Calculated properties

At the r2SCAN+U level, Ni3TiO5 [C2/m] shows a site magnetic moment (max.) of 1.68 μ_B, a μ0M of 0.00 T and an energy of the lowest non-ferromagnetic order relative to the ferromagnetic state of -71 meV per magnetic atom. At the r2SCAN+rVV10 level, Cr2MnTe4 [Fd-3m] shows a site magnetic moment (max.) of 4.28 μ_B, a μ0M of 0.68 T, a spin polarization ratio at the Fermi energy (absolute value) of 100 % and an energy of the lowest non-ferromagnetic order relative to the ferromagnetic state of 24.7 meV per magnetic atom. At the r2SCAN level, Mn3Sc5Ca [P1] shows a site magnetic moment (max.) of 3.57 μ_B, a μ0M of 0.00 T, a spin polarization ratio at the Fermi energy (absolute value) of 0.00 % and an energy of the lowest non-ferromagnetic order relative to the ferromagnetic state of -220 meV per magnetic atom. At the r2SCAN+U level, MnNiLiO4 [Imma] shows a site magnetic moment (max.) of 2.64 μ_B, a μ0M of 0.70 T and an energy of the lowest non-ferromagnetic order relative to the ferromagnetic state of 4 meV per magnetic atom. According to r2SCAN+U+rVV10, SnFeSe2O6 [P-1] has a site magnetic moment (max.) of 3.85 μ_B, a μ0M of 0.00 T and an energy of the lowest non-ferromagnetic order relative to the ferromagnetic state of -68 meV per magnetic atom. According to r2SCAN+U, γ-MnO2H [P2_1/c] has a site magnetic moment (max.) of 3.33 μ_B, a μ0M of 0.00 T and an energy of the lowest non-ferromagnetic order relative to the ferromagnetic state of -37 meV per magnetic atom. According to r2SCAN, Zn2Gd2O5 [Pm] (remark: the magnetic order is undecided) has a site magnetic moment (max.) of 6.85 μ_B, a μ0M of 0.17 T and an energy of the lowest non-ferromagnetic order relative to the ferromagnetic state of -4 meV per magnetic atom. According to r2SCAN, Lu2Fe3Ru [P63/mmc] has a site magnetic moment (max.) of 2.69 μ_B, a μ0M of 0.81 T, a spin polarization ratio at the Fermi energy (absolute value) of 47 % and an energy of the lowest non-ferromagnetic order relative to the ferromagnetic state of 16 meV per magnetic atom. According to r2SCAN, RuZnY2O6 [P2_12_12_1] (remark: the magnetic order is undecided) has a site magnetic moment (max.) of 1.23 μ_B, a μ0M of 0.19 T and an energy of the lowest non-ferromagnetic order relative to the ferromagnetic state of 0.2 meV per magnetic atom. At the r2SCAN+rVV10 level, Cr2Sn2S5 [P-1] (remark: the magnetic order is undecided) shows a site magnetic moment (max.) of 2.68 μ_B, a μ0M of 0.00 T, a spin polarization ratio at the Fermi energy (absolute value) of 0.00 % and an energy of the lowest non-ferromagnetic order relative to the ferromagnetic state of -21 meV per magnetic atom. According to r2SCAN, CuMnOSe [Pmmn] (remark: the magnetic order is undecided) has a site magnetic moment (max.) of 3.56 μ_B, a μ0M of 0.00 T, a spin polarization ratio at the Fermi energy (absolute value) of 0.00 % and an energy of the lowest non-ferromagnetic order relative to the ferromagnetic state of -3 meV per magnetic atom. According to r2SCAN+U+rVV10, Fe2TeI3 [Cm] (remark: the magnetic order is undecided) has a site magnetic moment (max.) of 3.66 μ_B, a μ0M of 0.00 T and an energy of the lowest non-ferromagnetic order relative to the ferromagnetic state of -106 meV per magnetic atom. According to r2SCAN, InNiCr2 [Cmm2] has a site magnetic moment (max.) of 3.00 μ_B, a μ0M of 0.00 T and a spin polarization ratio at the Fermi energy (absolute value) of 0.00 %. At the r2SCAN+rVV10 level, Pd9Cu3Rb8S16 [Cm] shows a site magnetic moment (max.) of 0.35 μ_B, a μ0M of 0.00 T and an energy of the lowest non-ferromagnetic order relative to the ferromagnetic state of -9.2 meV per magnetic atom. At the r2SCAN level, RuCa2O5 [P2_1/c] shows a site magnetic moment (max.) of 0.99 μ_B, a μ0M of 0.23 T and an energy of the lowest non-ferromagnetic order relative to the ferromagnetic state of 5 meV per magnetic atom. Experiment gives GaFe3 (Fm-3m) an ordered moment of 2.5 μB (for Fe). At the r2SCAN level, D019 GaFe3 [P6_3/mmc] shows a site magnetic moment (max.) of 2.61 μ_B, a μ0M of 1.76 T, a spin polarization ratio at the Fermi energy (absolute value) of 22 % and an energy of the lowest non-ferromagnetic order relative to the ferromagnetic state of 61 meV per magnetic atom. At the r2SCAN+rVV10 level, Bi2PdMn2 [F-43m] shows a site magnetic moment (max.) of 4.26 μ_B, a μ0M of 0.86 T, a spin polarization ratio at the Fermi energy (absolute value) of 40 % and an energy of the lowest non-ferromagnetic order relative to the ferromagnetic state of 46 meV per magnetic atom. At the r2SCAN level, Be6Mn23 [R3m] shows a site magnetic moment (max.) of 3.66 μ_B, a μ0M of 0.00 T and a spin polarization ratio at the Fermi energy (absolute value) of 0.00 %. According to r2SCAN, U2IrZn3 [P63/mmc] has a site magnetic moment (max.) of 2.32 μ_B, a μ0M of 0.00 T, a spin polarization ratio at the Fermi energy (absolute value) of 0.00 % and an energy of the lowest non-ferromagnetic order relative to the ferromagnetic state of -25 meV per magnetic atom. According to r2SCAN+rVV10, Cu5Te2F [P1] has a site magnetic moment (max.) of 0.68 μ_B, a μ0M of 0.01 T, a spin polarization ratio at the Fermi energy (absolute value) of 16 % and an energy of the lowest non-ferromagnetic order relative to the ferromagnetic state of -38 meV per magnetic atom. At the r2SCAN level, AlFe9Mo2Lu6 [P-3m1] shows a site magnetic moment (max.) of 2.58 μ_B, a μ0M of 0.00 T, a spin polarization ratio at the Fermi energy (absolute value) of 0.00 % and an energy of the lowest non-ferromagnetic order relative to the ferromagnetic state of -107.2 meV per magnetic atom. According to r2SCAN, NiCo5 [P-62m] has a site magnetic moment (max.) of 1.91 μ_B, a μ0M of 1.74 T, a spin polarization ratio at the Fermi energy (absolute value) of 69 % and an energy of the lowest non-ferromagnetic order relative to the ferromagnetic state of 145 meV per magnetic atom. According to r2SCAN, MnInO5As [C2/c] has a site magnetic moment (max.) of 4.21 μ_B, a μ0M of 0.00 T and an energy of the lowest non-ferromagnetic order relative to the ferromagnetic state of -19 meV per magnetic atom. According to r2SCAN+rVV10, Co4FeV3 [Im-3m] has a site magnetic moment (max.) of 3.12 μ_B, a μ0M of 1.31 T, a spin polarization ratio at the Fermi energy (absolute value) of 74 % and an energy of the lowest non-ferromagnetic order relative to the ferromagnetic state of 66 meV per magnetic atom.